Formula & Space group & observed & Method & Remark & Highest-frequency Γ mode without LO–TO splitting [cm-1] \\
\hline
argentic fluoride & #60 & - & r2SCAN+rVV10 & without LO-TO splitting & 450 \\
U$_{3}$O$_{8}$(OH)$_{2}$ & #2 & - & r²SCAN & without LO-TO splitting & 3560 \\
WMo2Se6 & P-6m2 & - & r2SCAN+rVV10 & without LO-TO splitting & 355 \\
Ba$_{3}$CrZr$_{2}$O$_{9}$ & #12 & - & r2SCAN+U & without LO-TO splitting & 782 \\
Nb4NiSi & P4/mcc & - & r²SCAN & without LO-TO splitting & 442 \\
NdCrS$_{3}$ & #62 & - & r²SCAN & without LO-TO splitting & 378 \\
NH$_{4}$GdP$_{4}$O$_{12}$ & #15 & - & r²SCAN & without LO-TO splitting & 3372 \\
MgCrVS$_{4}$ & #74 & - & r²SCAN & without LO-TO splitting & 386 \\
PbBiO(AsO$_{4}$) & #12 & - & r²SCAN & has imaginary modes; without LO-TO splitting & 832 \\
Ga2Al4O9 & P-3c1 & - & r²SCAN & without LO-TO splitting & 820 \\
strontium thiocyanate & #15 & - & r²SCAN & without LO-TO splitting & 2099 \\
CrVO4-type iron orthovanadate & - & - & r2SCAN+U & without LO-TO splitting & 927 \\
Ca$_{3}$BN$_{3}$ & #123 & - & r²SCAN & without LO-TO splitting & 1723 \\
MgMnSiO4 & Pnma & - & r2SCAN+U & without LO-TO splitting & 975 \\
MgFeTi$_{4}$O$_{10}$ & #38 & - & r2SCAN+U & without LO-TO splitting & 780 \\
CaPdF5 & C2/c & - & r²SCAN & without LO-TO splitting & 597 \\
post-perovskite magnesium metagermanate & #63 & MgGeO3 (R-3): highest zone-centre phonon 722 cm⁻¹ (powder, Raman and infrared spectroscopy) & r²SCAN & without LO-TO splitting & 753 \\
Sr$_{6}$Mn$_{5}$O$_{15}$ & #155 & - & r2SCAN+U & without LO-TO splitting & 703 \\
CrZrO$_{4}$ & #13 & - & r2SCAN+U & without LO-TO splitting & 759 \\
cubic potassium hexabromostannate(IV) & #225 & - & r2SCAN+rVV10 & has imaginary modes; without LO-TO splitting & 221 \\
ordered AlSb$_{0.75}$As$_{0.25}$ & #215 & - & r2SCAN+rVV10 & without LO-TO splitting & 359 \\
SrFe2(P2O7)2 & P-1 & - & r2SCAN+U & without LO-TO splitting & 1234 \\
Ti3VN4 & Pm-3m & - & r²SCAN & without LO-TO splitting & 580 \\
indium oxide hydroxide & #31 & - & r²SCAN & without LO-TO splitting & 2665 \\